Simulation summary

* Ga3AlN3As (P3m1): PBEsol lattice constant a 3.329 Å, lattice parameter c 22.66 Å
* In5P4As (Imm2), (100) surface, 8.5 Å film: PBE conduction band minimum below the vacuum level 4.03 eV
* AuH4CoO4 (P-1): r²SCAN+rVV10 volume 9.5 Å³/atom
* (10-10)-oriented 2H-gallium(III) antimonide surface, 7.5 Å thick layer: PBEsol surface formation energy 0.47 J/m^2
* Ga3AlN4 (Cm), (010) surface, 7.9 Å film: HSE06@PBE theoretical VBM–CBM gap 3.22 eV; vs observed: Al0.25Ga0.75N (alloy, amorphous): optical gap 4.1 eV (film, from transmission cutoff near 300 nm, UV-visible transmission)
* Zn4SeTe3 (R3m): PBE lattice constant a 4.287 Å, lattice parameter c 41.92 Å
* dinickel silicide (Fm-3m): PBEsol theoretical VBM–CBM gap 0.00 eV; vs observed: Ni2Si (Pnma): band gap 0 eV (metallic, no gap)
* boron monophosphide, two-dimensional structure: HSE06@PBE conduction band minimum below the vacuum level 3.98 eV
* rhombohedral Bi (R-3m), (11-20) surface, 4.6 Å film: LDA density of states within about 0.2 eV of the Fermi energy 0.349 states/eV per atom
* Ta2VB6 (R-3m), neutral tantalum-on-vanadium antisite defect, 36-atom cell, μi = μi(pure element): r2SCAN defect formation energy 0.16 eV
* NiAsP (Pca21): r2SCAN (remark: doubtful: it includes the strain energy of another functional's geometry) enthalpy of formation -0.33 eV per atom
* Ca2AuAs (Immm), neutral arsenic monovacancy, biaxially strained by -3% in the (110) plane (ordered-cell indices), supercell of 32 atoms, chemical potentials of the pure elements: PBE (remark: doubtful: it includes the strain energy of another functional's geometry) defect formation energy 2.33 eV
* (110)-oriented ordered PbS0.5Se0.5 surface (P4mm), 9.2 Å thick layer: HSE06 theoretical VBM–CBM gap 1.34 eV; vs observed: bulk PbS0.5Se0.5 (alloy, Fm-3m): band gap 0.33 eV (300 K)
* Zn3SSeTe (P3m1): MACE-MPA-0 (machine-learned potential) (remark: without LO-TO splitting) top zone-centre optical mode 278 1/cm
* lithium indium ditelluride (P3m1), neutral indium monovacancy, 36-atom cell, μi = μi(pure element): PBE defect formation energy 1.84 eV
* Sc4Al3Ru (Im-3m): PBEsol bulk modulus B 100 GPa